Computed values

RhSi (rhodium silicide) [P2_13, cubic], freestanding NW (wire axis ∥ [110], D = 0.59 nm), 14 atoms per unit cell, composition Rh7Si7, T = 300 K, transport along the wire axis by PBEsol + non-self-consistent spin-orbit coupling on rescaled r²SCAN geometries (remark: not checked against measurements) -> conductance in the ballistic limit 1.61 G₀, Sharvin conductance per unit area 0.461 ×10¹⁵ S/m², ballistic conductance per unit area relative to bulk 4.65, σ/σ_bulk in the constant relaxation time approximation with τ = τ_bulk 3.79
Re(0001) at a terrace loading of 3.8 Br/nm², etch step *ReBr2 + *Br → ReBr3(g) (the Re is an adatom, and takes Br from the terrace), lateral cell area of 1.05 nm² by RPBE//r²SCAN+rVV10 (remark: not checked against measurements; other bonds change too; the open-shell product is less sure) -> effective activation energy Ea,eff (largest uphill climb from any state to a later one, desorption included) 4.26 eV
HfAl2O5 glass, reaction Al-O + NH3 → Al-NH2 + H-O of one molecule with one Al-O bond, scission of a representative 1.85 Å bond, with 5 O around the attacked aluminum and 3 Al around the leaving oxygen, whose other bonds lie 100° and 131° from it by PBE0-D3(BJ) on r²SCAN+rVV10 geometries (remark: a learned potential made the glass) -> calculated Eg(Γ) before the molecule arrives 6.58 eV, calculated reactant-state energy gap of the cell at the Gamma point (molecule alongside) 6.62 eV, calculated zone-center band gap of the transition-state supercell 6.04 eV, calculated cell bandgap at the Γ point after the reaction 6.47 eV
L12 Al3Lu [Pm-3m, cubic] by RPBE -> a-axis length 4.223 Å [experimental value: a = 4.186 Å]
Al–ligand bond cleavage on Al-terminated Al3Ta(110) (Al(CH3CH(CH2)CH3)F* → AlF* + CH3CH(CH2)CH3*) by harmonic transition-state theory on optB88-vdW//rev-vdW-DF2 (remark: the same calculation in rev-vdW-DF2 missed its lab check on barriers; the saddle has no imaginary mode on a rigid slab) -> decadic logarithm of the forward rate coefficient in s⁻¹ at 200 °C 4.2, decadic logarithm of the forward rate coefficient in s⁻¹ at 300 °C 5.8, decadic logarithm of the forward rate coefficient in s⁻¹ at 400 °C 6.9, log10 of the backward rate constant in site⁻¹ s⁻¹ at 300 °C and unit coverages 11.7
hydroxylated monoclinic HfO2(-111) with terminal and bridging OH densities of 2.3 and 2.3 nm⁻² respectively, band of the antisymmetric C-H stretch of CH3 bonded to Si (6 modes per cell) at the reacting site after the step O-H* + SiMe3Cl → O-SiMe3* + HCl, lateral cell size 1.3 nm² by rev-vdW-DF2 (remark: not checked against measurements; the product may have lower forms) -> IR intensity per cell with the field normal to the surface 19 km/mol
rupture of the Si–N linkage of Si(NH2)2(OH)–NH2 (a molecular model of silicon nitride) by HF and H3O⁺ acting together in water, extra explicit H2O: 3, etchant: 1 mol/L, preassociated, mechanism: associative, path: alternative to lowest found by ωB97M-V/C-PCM//B3LYP-D4 (remark: this method missed its lab check; ωB97M-V's Si-N barriers are far below those from measured etch rates) -> overall free-energy barrier ΔG‡ (25 °C, largest climb from the reactants or any earlier minimum) 63.1 kJ/mol
gas-phase reaction TeCl(NH2) → TeCl + NH2 by ωB97M-V//PBE0-D3(BJ) (remark: not checked against measurements; spin-orbit coupling is treated only roughly) -> bond dissociation energy at 298 K (as an enthalpy) 232.1 kJ/mol, Gibbs free energy change of the reaction at 298 K and 1 bar 190 kJ/mol, Gibbs free energy change of the reaction at 500 K and 1 bar 161 kJ/mol, Gibbs free energy change of the reaction at 700 K and 1 bar 133 kJ/mol
Ag(110) substrate with a pseudomorphic Pt coating by RPBE (remark: the same calculation in r2SCAN+rVV10 missed its lab check on wetting; two layers have merged into one denser, buckled layer) -> per-atom energy of added monolayer 2 with the unstrained bulk metal as zero -0.19 eV, per-atom energy of added monolayer 3 with the unstrained bulk metal as zero 0.27 eV
amorphous Al2O3 (7.2 OH/nm²), etch step *Al + *OH + HF(g) + HF(g) → *Al-F + HF(g) + H2O(g) (HF turning OH into H2O, with a second HF as the proton's relay), lateral cell area of 1.11 nm² by rev-vdW-DF2//r²SCAN+rVV10 (remark: not checked against measurements; one patch of a glass that a learned potential made; the surface is metastable, as it has a lower form) -> apparent activation barrier relative to the separated reactants -1.15 eV, reverse activation barrier relative to the adsorbed products 0.43 eV, effective activation energy Ea,eff (largest uphill climb from any state to a later one, desorption included) 0.96 eV
gaseous Ge(NHMe)4, name: tetrakis(methylamino)germane by ωB97M-V//ωB97X-D3(BJ) -> N 2p character of the vertically ionized orbital 85 %, H 1s character of the vertically ionized orbital 11 %, r.m.s. radius of the orbital that loses an electron on vertical ionisation 2.1 Å
oxygen vacancy in amorphous In–Ga–Zn–O (In:Ga:Zn = 1:1:2), O-site coordination 1 In + 1 Ga + 2 Zn, mean of 5 sites by hybrid DFT (HSE06) (remark: a learned potential made the glass; not checked against measurements) -> smallest single-jump barrier for the vacancy to move, charge +2 0.71 eV
polar orthorhombic (Pca21) ZrO2 with Si on 3.12% of the cation sites, stress-free, one quasi-random Zr31SiO64 cell, uniform polarization reversal through the tetragonal structure by r²SCAN+rVV10 -> VTS per cation 34.01 Å³, calculated VBM–CBM gap (at the transition state) 4.46 eV
cubic yttria, Al_Y-V_Y, charge -3, C1 symmetry, local vibrational mode: the 2nd highest of 2 found about its light atoms, mostly of atoms other than the defect's Al by RPBE at r²SCAN's lattice (remark: its lab check passed, but had no case like this) -> harmonic vibrational wavenumber 675 1/cm
two-atom system of uncharged Si and Sc in free space, pair energy minus the sum of the isolated-atom energies, lowest state found by scalar-relativistic Hartree-Fock (remark: not checked against measurements) -> interaction energy at a separation of 0.15 Å 10330.2 eV, interaction energy at a separation of 0.2 Å 5918.4 eV, interaction energy at a separation of 0.25 Å 3743.9 eV, interaction energy at a separation of 0.3 Å 2572.9 eV, interaction energy at a separation of 0.35 Å 1800.5 eV, interaction energy at a separation of 0.4 Å 1265.9 eV
clean CoSi2(111) with the surface stacking sequence Si/Co/Si, surface Co atom (bonded to H and 7 Si; 0.6 Å below the adsorbate-free surface's top heavy atom) beside reacted SiH(NMe2)3 (split into C6H18N3Si (on Co and Si) and H (on Co)), adsorbed at an areal density of 0.91/nm² by r²SCAN ΔSCF on r²SCAN+rVV10 geometries (remark: its lab check passed, but had no case like this; its calibration, in a metal, may not carry over; other products may be lower) -> Co 2p3/2 core-electron binding energy (CEBE) from EF on a scale anchored to one measured line 778.54 eV
AlN(0001) with 0.75 ML NH2 + 0.25 ML NH3 on the surface Al atoms, (2,4-dimethylpentadienyl)(ethylcyclopentadienyl)ruthenium adsorbed, lateral cell area: 1.00 nm² by transition-state theory on rev-vdW-DF2//r²SCAN+rVV10 (remark: not checked against measurements; crowded by its periodic images; the polar slab has an unscreened field) -> Arrhenius desorption activation energy of the intact molecule at 250 °C 0.58 eV, log10 of the molecular desorption rate constant in s⁻¹ at 150 °C 10.8, log10 of the molecular desorption rate constant in s⁻¹ at 250 °C 12.1, log10 of the molecular desorption rate constant in s⁻¹ at 350 °C 13.0
two-atom system of uncharged Ru and Sn in free space, lowest electronic state obtained, classical binary collision, repulsive part of the potential only, energy in the centre-of-mass frame by scalar-relativistic ωB97M-V (remark: not checked against measurements) -> momentum transfer cross-section σmt at a collision energy of 100 eV 5.28 Å², momentum transfer cross-section σmt at a collision energy of 300 eV 3.39 Å², momentum transfer cross-section σmt at a collision energy of 1000 eV 1.89 Å², momentum transfer cross-section σmt at a collision energy of 3000 eV 1.04 Å²
the gas-phase dissociative electron attachment e⁻ + AlMe3(NCMe) → AlMe3⁻ + MeCN, NCMe: acetonitrile by B2GP-PLYP-D3(BJ)//ωB97X-D3(BJ) (remark: not checked against measurements) -> thermochemical threshold at 0 K 0.86 eV
the reaction CH3CHCHC* → CH2CHCHC* + H* on Ir(211) by non-spin-polarized r²SCAN+rVV10//rev-vdW-DF2 in VASP (remark: the same calculation in rev-vdW-DF2 missed its lab check; these minima needn't be the lowest) -> ETS − E_min, with min the local minimum just before the transition state 0.434 eV, barrier of the reverse reaction from the nearest minimum on the product side of the transition state 0.873 eV
4H-silicon carbide [P6_3mc, hexagonal], V_Si-H_i, 4H polytype, charge -1, spin 1, on the hexagonal site of Si, about C3v symmetry, nucleus: H with 1 C at 1.10 Å, part of the defect, 2.49 Å from the atom with the most spin by hybrid DFT (HSE06) -> ¹H principal hyperfine coupling constant (smallest in magnitude) -0.15 MHz, ¹H hyperfine parameter A2 (principal values ordered by magnitude) -0.15 MHz, ¹H principal hyperfine coupling constant (largest in magnitude) 1.39 MHz
L12 Pd3Sn [Pm-3m, cubic], r2SCAN-relaxed structure by LAK -> ρ₀ × λ, isotropic constant electron mean free path 36.1 ×10⁻¹⁶ Ω m²
neutral loss of CO on electron ionization of gaseous Ru(CO)3(PF3) (products: Ru(CO)2(PF3)⁺ + CO + 2 e⁻) by r²SCAN-D4//ωB97X-D3(BJ) (remark: not checked against measurements) -> thermochemical threshold at 0 K 9.44 eV
CsCl-type NiAl(110) with 27.6 O/nm² at its interface with another CsCl-type NiAl(110), layers listed bottom to top, close-packed directions aligned by RPBE (remark: the same calculation in r2SCAN missed its lab check; an idealized interface; the parted faces rebuild; a lower structure may exist) -> W_sep,min 1.52 J m⁻²